With MACE-MPA-0 (machine-learned potential), we obtain for monoclinic Co2TiTa in P21/m a cell volume per atom of 14 Å^3/atom. Calculations on HfZr3Pb2As2 in P-3m1 (P-3m1 order with 17% unlike pairs) with HSE06 yield a calculated E_g of 0.0 eV. Calculations on SmSnO in P4/nmm (on the lattice of LuSnO) with HSE06 yield a magnetic moment per atom of 1.7 μ_B/atom. Calculations on rhombohedral Ir3Te4 in R-3m (+0.8% (11-20) biaxial strain) with PET-OMat-S (machine-learned potential) yield a cell volume per atom of 24 Å^3/atom. Calculations on orthorhombic InCu4Au in Cmmm with HSEsol yield a DOS near E_F (about ±0.2 eV) of 0.243 states/eV per atom. With r2SCAN+D3(BJ)-ATM, we obtain for C6F6 in P21/c a cell volume per atom of 12 Å^3/atom. Measurements on C6F6 (I41/a) find a volume of 12.62 Å³/atom (125 K, diffraction). With PET-MAD-S 1.6 (machine-learned potential), we obtain for HgTe in F-43m (-1% biaxial strain in the (110) plane) a total energy per atom referenced to zero strain of 0.909 meV per atom and an average of the two in-plane principal stresses (tension taken as positive) of -0.511 GPa. Calculations on trigonal PtTlAsO6 in P312 with TPSS yield a calculated E_g of 0.2 eV.